Formula & Space group & Functional & Remark & Result & expt. \\
\hline
Gd$_3$TlO (gadolinium thallium oxide) & #221 & r²SCAN+rVV10 & - & maximum magnetic moment on an individual atom 7.04 Bohr magnetons; μ_0M_s 0.00 T; Fermi-level spin polarization magnitude 0.00 %; min(E$_{non}$-FM) − E$_{FM}$ -28 meV per magnetic atom & - \\
Gd2Co7 & R-3m & r²SCAN & - & maximum magnetic moment on an individual atom 7.38 Bohr magnetons; μ_0M_s 0.38 T; Fermi-level spin polarization magnitude 68 %; min(E$_{non}$-FM) − E$_{FM}$ -81 meV per magnetic atom & Gd2Co7 (phase not stated): saturation moment per atom 0.267 μB (4.2 K, crystalline compound) \\
trirutile V$_2$WO$_6$ & - & r²SCAN & - & maximum magnetic moment on an individual atom 1.42 Bohr magnetons; μ_0M_s 0.00 T; min(E$_{non}$-FM) − E$_{FM}$ -25 meV per magnetic atom & ordered moment 0.9 μB (for V, neutron powder diffraction) \\
Ni-Pd compound Ni$_5$Pd$_2$ & #72 & r²SCAN & - & maximum magnetic moment on an individual atom 0.90 Bohr magnetons; μ_0M_s 0.62 T; Fermi-level spin polarization magnitude 75 %; min(E$_{non}$-FM) − E$_{FM}$ 51 meV per magnetic atom & - \\
Sc$_4$HfCN$_4$ & #166 & r²SCAN & the magnetic order is undecided & maximum magnetic moment on an individual atom 0.10 Bohr magnetons; μ_0M_s 0.01 T; Fermi-level spin polarization magnitude 31 %; min(E$_{non}$-FM) − E$_{FM}$ 0.5 meV per magnetic atom & - \\
ThMn$_2$Si$_2$ (thorium manganese silicide) & #139 & r²SCAN & - & maximum magnetic moment on an individual atom 3.37 Bohr magnetons; μ_0M_s 0.00 T; Fermi-level spin polarization magnitude 0.00 %; min(E$_{non}$-FM) − E$_{FM}$ -106 meV per magnetic atom & ordered moment 1.75 μB (tetragonal, for Mn) \\
Gd$_8$Al$_7$MoO$_{24}$ (gadolinium aluminum molybdenum oxide) & #2 & r²SCAN & the magnetic order is undecided & maximum magnetic moment on an individual atom 6.86 Bohr magnetons; μ_0M_s 1.45 T; min(E$_{non}$-FM) − E$_{FM}$ -16 meV per magnetic atom & - \\
LaCoNi4 & Cmmm & r²SCAN & - & maximum magnetic moment on an individual atom 1.92 Bohr magnetons; μ_0M_s 0.44 T; Fermi-level spin polarization magnitude 58 %; min(E$_{non}$-FM) − E$_{FM}$ 26 meV per magnetic atom & - \\
Y$_4$In$_2$O (yttrium indium oxide) & #11 & r²SCAN & the magnetic order is undecided & maximum magnetic moment on an individual atom 0.04 Bohr magnetons; μ_0M_s 0.02 T; Fermi-level spin polarization magnitude 32 % & - \\
Sc31CrAg32 & Im-3m & GGA-PBEsol & - & maximum magnetic moment on an individual atom 3.69 Bohr magnetons; μ_0M_s 0.03 T; Fermi-level spin polarization magnitude 2 %; min(E$_{non}$-FM) − E$_{FM}$ 11 meV per magnetic atom & - \\
Y$_8$CN$_3$ & #166 & r²SCAN+rVV10 & - & maximum magnetic moment on an individual atom 0.14 Bohr magnetons; μ_0M_s 0.00 T; Fermi-level spin polarization magnitude 0.00 %; min(E$_{non}$-FM) − E$_{FM}$ -8 meV per magnetic atom & - \\
ZnWB$_4$C$_{16}$N$_{16}$ & #164 & r²SCAN+rVV10 & the magnetic order is undecided & maximum magnetic moment on an individual atom 0.74 Bohr magnetons; μ_0M_s 0.04 T; min(E$_{non}$-FM) − E$_{FM}$ 0.0 meV per magnetic atom & - \\
Mn-Zn-Ga compound Mn$_2$ZnGa & #123 & r²SCAN & - & maximum magnetic moment on an individual atom 3.65 Bohr magnetons; μ_0M_s 0.00 T; Fermi-level spin polarization magnitude 0.00 %; min(E$_{non}$-FM) − E$_{FM}$ -55 meV per magnetic atom & - \\
Y$_4$Ir$_2$Cl (yttrium iridium chloride) & #166 & r²SCAN+D4 & the magnetic order is undecided & maximum magnetic moment on an individual atom 0.03 Bohr magnetons; μ_0M_s 0.04 T; Fermi-level spin polarization magnitude 11 % & - \\
Sr$_3$MnTi$_2$O$_9$ (strontium manganese titanium oxide) & #164 & r²SCAN & - & maximum magnetic moment on an individual atom 2.44 Bohr magnetons; μ_0M_s 0.00 T; min(E$_{non}$-FM) − E$_{FM}$ -16 meV per magnetic atom & - \\
CeSi (cerium silicide) & #62 & r²SCAN & the magnetic order is undecided & maximum magnetic moment on an individual atom 1.09 Bohr magnetons; μ_0M_s 0.35 T; Fermi-level spin polarization magnitude 16 %; min(E$_{non}$-FM) − E$_{FM}$ -2 meV per magnetic atom & saturation moment per atom 0.875 μB (orthorhombic FeB-type, single crystal) \\